With PBEsol, we obtain for orthorhombic In4AgCa (Cmcm) a density of 6.97 g/cc, an energy relative to competing phases of 0 meV atom⁻¹ and a total density of states (TDOS) at E_F of 0.31 per eV per atom.
With r2SCAN, we obtain for tetragonal MoLuO4 (I4_1/a) a theoretical E_gap of 0.39 eV.
Calculations on tetragonal AgPm2(102) (P4/mmm) with r2SCAN yield a specific surface energy of 1.00 J m⁻².
In experiments on Ga2Se3 (Cc), the volume is 24.56 Å³/atom (diffraction). With r2SCAN+rVV10, we obtain for beta-gallium(III) selenide (Cc) a volume per atom of 24.6 A^3/atom.